Task: estimate the PBEsol result for orthorhombic ordered Zr0.5Ti0.5O2 in Pmn21 (-0.8% (010) biaxial strain).
Answer: volume 18.6 Å³/atom

Task: estimate the r2SCAN result for Ba3SrTi2O8 in Amm2.
Answer: volume 14.9 Å³/atom

Q: What does PBEsol give for ZnNi2O4 in Fd-3m?
A: The volume is 9.7 Å³/atom.

Q: What does PBE give for rhombohedral FeCoSi4 in R-3m (-1.2% (0001) biaxial strain)?
A: The volume is 12.8 Å³/atom.

Task: estimate the PBE result for α-Sn in Fd-3m (at 4 GPa).
Answer: volume 33.7 Å³/atom
Measurements on Sn (Fd-3m) at ambient pressure find a volume of 34.19 Å³/atom (diffraction).

Q: What does PBEsol give for trigonal Ga2AlP2As in P3m1?
A: The volume is 21.0 Å³/atom.

Q: What does RPBE give for hexagonal SrAg5 in P6/mmm?
A: The volume is 23.4 Å³/atom.
In experiments on it, the volume is 21.29 Å³/atom (diffraction).

Q: What does PET-MAD-S 1.6 (machine-learned potential) give for hexagonal CoNi4Cu5 in P-6m2 (-2.25% (0001) biaxial strain)?
A: The volume is 10.5 Å³/atom.

Task: estimate the MACE-MPA-0 (machine-learned potential) result for cubic GdNi3B in Pm-3m.
Answer: volume 13.2 Å³/atom

Task: estimate the SevenNet-l3i5 (machine-learned potential) result for hexagonal MnRhGe in P-62m (uniaxial strain ε = -3% along [1-100]).
Answer: volume 14.9 Å³/atom
Measurements on unstrained MnRhGe (Ima2) find a volume of 14.71 Å³/atom (diffraction).

Task: estimate the rev-vdW-DF2 result for monoclinic FeNbTe4 in Pm (-3% (001) biaxial strain).
Answer: volume 23.8 Å³/atom

Task: estimate the PBE result for La2TiN2S2 in P-6m2.
Answer: volume 19.2 Å³/atom

Task: estimate the PBE result for rhombohedral BiAlO3 in R3c.
Answer: volume 11.5 Å³/atom

Task: estimate the SevenNet-l3i5 (machine-learned potential) result for cubic ZrIr4Ga in F-43m.
Answer: volume 16.9 Å³/atom

Q: What does PET-MAD-S 1.6 (machine-learned potential) give for tetragonal ordered Rb0.5Li0.5Au in P4/mmm?
A: The volume is 23.1 Å³/atom.

Q: What does PBE give for trigonal ordered Mg0.5Zn0.5O in P3m1 (-1.5% (11-20) biaxial strain)?
A: The volume is 12.1 Å³/atom.

Q: What does PET-OMat-S (machine-learned potential) give for orthorhombic Na6SbPTe8 in Amm2?
A: The volume is 31.5 Å³/atom.

Q: What does SevenNet-l3i5 (machine-learned potential) give for Zr2Ni2GeSi3 in Pm (remark: doubtful: it relaxed to a cell whose proportions differ from the given one's by over 8%)?
A: The volume is 15.8 Å³/atom.

Task: estimate the PBE result for orthorhombic PtNiSi2 in Pmn21.
Answer: volume 13.9 Å³/atom

Task: estimate the rigid-ion Morse (force field) result for tetragonal ZrO2 (at 2 GPa) (remark: doubtful: this method may have relaxed the cell to another structure than the given one).
Answer: volume 10.9 Å³/atom
As measured, ZrO2 (P42/nmc) at ambient pressure has a volume of 11.13 Å³/atom (diffraction).

Task: estimate the BLYP result for cubic perovskite PbSnO3 (at 9 GPa).
Answer: volume 13.7 Å³/atom
In experiments on PbSnO3 (Fd-3m) at ambient pressure, the volume is 15.39 Å³/atom (diffraction).

Q: What does PET-OMAD-S+D3(BJ) (machine-learned potential) give for rhombohedral Sc5Al2N7 in R-3m (uniaxial strain ε = +4.5% along [11-20])?
A: The volume is 10.4 Å³/atom.

Task: estimate the PET-OMat-S (machine-learned potential) result for trigonal SrCd2Sb2 in P-3m1 (+1.5% (10-10) biaxial strain).
Answer: volume 32.1 Å³/atom
When unstrained SrCd2Sb2 (P-3m1) is measured, the volume is 30.04 Å³/atom (diffraction).

Q: What does PBE give for monoclinic Sn2Sb2Se5 in Cm?
A: The volume is 29.4 Å³/atom.